Simulation summary

1. Al₈As₇Sb (C2): PBEsol lattice constant a 12.82 Å, lattice parameter b 5.734 Å, unit-cell edge length c 11.47 Å
2. alpha-NaFeO2-type HfSrN₂ (R-3m): PBEsol lattice constant a 3.317 Å, unit-cell edge length c 17.59 Å; vs measured: a = 3.345, c = 17.678 Å (powder X-ray diffraction)
3. TaSiC₂ (P3m1), substitutional vanadium on the tantalum site (site 1 of 3), 16.7% V-doped: PBE lattice constant a 3.199 Å, unit-cell edge length c 16.44 Å, doped-site bond distance d_avg, averaged over the 4 nearest neighbours 1.972 Å, volume change per atom -1.910 %
4. Zr₃HfN₄ (Pmmm), substitutional bismuth on the zirconium site (site 1 of 2), 8.33% Bi-doped: r2SCAN lattice constant a 3.252 Å, lattice parameter b 4.600 Å, unit-cell edge length c 6.532 Å, doped-site bond distance d_avg, averaged over the 6 nearest neighbours 2.380 Å, volume change per atom 2.403 %
5. CuPt-ordered GaInAs₂: PBEsol lattice constant a 4.155 Å, unit-cell edge length c 20.43 Å, volumetric mass density 5.454 g/cc, nearest-neighbor distance averaged over all atoms 2.499 Å, min. internuclear distance 2.447 Å
6. rutile RhO₂: PBE lattice constant a 4.528 Å, unit-cell edge length c 3.110 Å; vs measured: a = 4.489, c = 3.09 Å (rutile)
7. ThBaTe₄ (C2/m): r2SCAN lattice constant a 16.31 Å, lattice parameter b 6.512 Å, unit-cell edge length c 10.52 Å; vs measured: b = 6.38 Å (100 K, X-ray diffraction, on the paper's own axes)
8. PbSe, (110) film, about 15 Å thick: LDA lattice constant a 4.265 Å, lattice parameter b 6.031 Å, nearest-neighbor distance averaged over all atoms 2.929 Å, thickness between the outermost atoms 12.76 Å
9. InSc₃N₄ (C2/m): PBEsol lattice constant a 20.95 Å, lattice parameter b 3.200 Å, unit-cell edge length c 5.539 Å, volumetric mass density 5.494 g/cc, nearest-neighbor distance averaged over all atoms 2.231 Å, β angle of the conventional unit cell 95.39 degrees
10. hexagonal Ge₂Sb₂Te₅ (P-3m1), substitutional lead on the antimony site, 12.5% Pb-doped: rVV10 lattice constant a 4.333 Å, unit-cell edge length c 17.46 Å, doped-site bond distance d_avg, averaged over the 6 nearest neighbours 3.232 Å, volume change per atom -0.189 %
11. InTe (I4/mcm): PBEsol lattice constant a 8.292 Å, unit-cell edge length c 7.031 Å, volumetric mass density 6.661 g/cc, nearest-neighbor distance averaged over all atoms 2.991 Å, min. internuclear distance 2.823 Å; vs measured: a = 8.444, c = 7.136 Å (B37), density 6.29 g/cm³ (tetragonal)
12. NbTiHf₂N₄ (P2/m), substitutional zirconium on the hafnium site (site 2 of 2), on 1 of 8 sublattice sites: PBE lattice constant a 5.412 Å, lattice parameter b 3.158 Å, unit-cell edge length c 5.470 Å, doped-site bond distance d_avg, averaged over the 6 nearest neighbours 2.240 Å, volume change per atom 0.232 %
13. TaZrB₂ (R-3m), substitutional chlorine on the boron site, 25% Cl-doped: PBE lattice constant a 3.392 Å, unit-cell edge length c 18.72 Å, doped-site bond distance d_avg, averaged over the 6 nearest neighbours 3.054 Å, volume change per atom 16.68 %
14. In₂Sc₂YN₅ (R-3m): PBEsol lattice constant a 3.280 Å, unit-cell edge length c 39.78 Å
15. SnSi₂O₆ (C2): PBEsol lattice constant a 9.200 Å, lattice parameter b 4.869 Å, unit-cell edge length c 5.686 Å
16. AlAgLi₂ (F-43m): PBEsol lattice constant a 6.226 Å; vs measured: a = 6.35 Å (diffraction)
17. WSSe (Imm2): PBE+D3(BJ) lattice constant a 3.217 Å, lattice parameter b 25.14 Å, unit-cell edge length c 5.563 Å, volumetric mass density 8.706 g/cc, nearest-neighbor distance averaged over all atoms 2.449 Å, average interlayer spacing 6.286 Å
18. HfSi₂N₄ (Imma), substitutional antimony on the silicon site (4-fold site), 25% Sb-doped: r2SCAN lattice constant a 5.724 Å, lattice parameter b 6.165 Å, unit-cell edge length c 8.985 Å, doped-site bond distance d_avg, averaged over the 4 nearest neighbours 2.120 Å, volume change per atom 13.47 %
19. GaIn₃As₂Sb₂ (Pm): r2SCAN lattice constant a 6.212 Å, lattice parameter b 5.597 Å, unit-cell edge length c 6.435 Å, β angle of the conventional unit cell 118.4 degrees
20. Zn₄CdS₅ (R3m): PBE lattice constant a 3.911 Å, unit-cell edge length c 48.28 Å
21. delta-MoN (P6₃mc), substitutional tungsten on the molybdenum site (site 1 of 2), on 1 of 16 sublattice sites: PBEsol lattice constant a 5.684 Å, unit-cell edge length c 5.626 Å, doped-site bond distance d_avg, averaged over the 6 nearest neighbours 2.154 Å, volume change per atom 0.094 %
22. Ga₃AlSb₄ (P-43m): PBE lattice constant a 6.219 Å
23. Al3P2As (C222), Ti substituting for Al (next to 1 As and 3 P), 1 in 12: PBEsol lattice constant a 5.551 Å, lattice parameter b 16.64 Å, unit-cell edge length c 5.557 Å, doped-site bond distance d_avg, averaged over the 4 nearest neighbours 2.429 Å, volume change per atom 0.660 %
24. In₆TeSe₃S₂, 2D sheet: PBEsol lattice constant a 6.917 Å, thickness between the outermost atoms 5.533 Å